DFT results

PbZn₃S₄ [P4̄3m]; r²SCAN+rVV10+SOC; cell volume per atom 23 Å³ per atom
SiGe [Pmma], +1.5% biaxial strain in the (010) plane; PET-OMat-S (machine-learned potential); cell volume per atom 22 Å³ per atom
LiBaSb [P6₃/mmc]; PET-OMat-S (machine-learned potential); cell volume per atom 32 Å³ per atom; vs expt.: volume 31.22 Å³/atom (293 K, diffraction)
alpha-Ti₂O₃; r²SCAN+D3(BJ)-ATM; cell volume per atom 10 Å³ per atom; vs expt.: volume 10.44 Å³/atom (diffraction)
ordered Na₀.₅Li₀.₅SnF₃ [R3]; GGA-PBEsol; cell volume per atom 15 Å³ per atom
ordered Mo₀.₇₅W₀.₂₅O₃ [P1]; r²SCAN; cell volume per atom 13 Å³ per atom
Mg₂AuZn₃ [R3̄m]; LDA; cell volume per atom 16 Å³ per atom
LuIn₂Te₂S₂ [Cm]; HISS; cell volume per atom 28 Å³ per atom